Calculated properties

Formula & Space group & System & experiment & Theory & Remark & Result \\
\hline
Al$_3$Ga$_3$Sb$_2$As$_4$ & P3m1, No. 156 & - & - & PET-OMAD-S (machine-learned potential) & - & bulk modulus B 59 GPa \\
ZnSnSi2O7 & C2 & Sb substituting for Si, 1 in 6 & - & GGA-PBE & doubtful: it includes the strain energy of another functional's geometry & substitution energy E$_{sub}$ 5.93 eV \\
WMoSe$_4$ & P$\bar{6}$m2, No. 187 & Se$_{W}^{0}$ center, 24-atom supercell & Mo0.5W0.5Se2 (monolayer, P63/mmc): optical gap = 1.57 eV (monolayer, 300 K, photoluminescence) & GGA-PBE & - & theoretical width of the largest electronic gap close to E$_F$ 0.328 eV; theoretical ε(lowest unoccupied) − ε(highest occupied) 0.000 eV \\
L12 MnPt$_3$(111) surface & - & film thickness 8.9 Å & - & r²SCAN & - & net magnetization 1.19 μB per atom \\